First-principles data

compound  symmetry  case  measured  method  result
Rb3Cr2Cl9  R3m  -  -  r²SCAN+U  magnetic moment 0.0 μB per atom
RbCuCl3  P4/mbm, tetragonal  -  RbCuCl3 (Pbcn): volume = 25.63 Å³/atom (diffraction)  DFT-r2SCAN  mean atomic volume 24 A^3/atom
Nb2I5Br3  P1  gap: HSE06, wavelength: 589, thickness: 500  -  r²SCAN+D4 with independent particles and HSE06's gap  independent-particle electronic dielectric constant 7.12
TlMg2Br6  P-1, triclinic  -  -  DFT-HSE06  theoretical E_gap 1.9 eV
ordered Cs0.5Li0.5F  C2/c, monoclinic  -  -  DFT-r2SCAN  formation energy per atom -3.0 eV atom⁻¹
Bi3O4Br  P4/mmm  -  Bi3O4Br (Pnna): volume = 19.23 Å³/atom (diffraction)  r²SCAN+rVV10  mean atomic volume 18 A^3/atom
Li4MgF6  C2, monoclinic  -  -  DFT-HSE06  theoretical E_gap 10.6 eV
RbV2HSe2  P4/mmm, tetragonal  -  -  r²SCAN+rVV10  formation energy per atom -1.0 eV atom⁻¹
stannite-type Cu2CdGeTe4  -  -  -  DFT-HSE06  theoretical E_gap 0.7 eV
KNiO2  Pmmn  -  -  r²SCAN+rVV10  magnetic moment 0.0 μB per atom
ScV4N5  R-3m  -  -  DFT-r2SCAN  magnetic moment 0.0 μB per atom
CaBeSiO4  P1, triclinic  -  -  G0W0 from r²SCAN  theoretical difference between the direct and fundamental G0W0 band gaps without excitonic effects 0.06 eV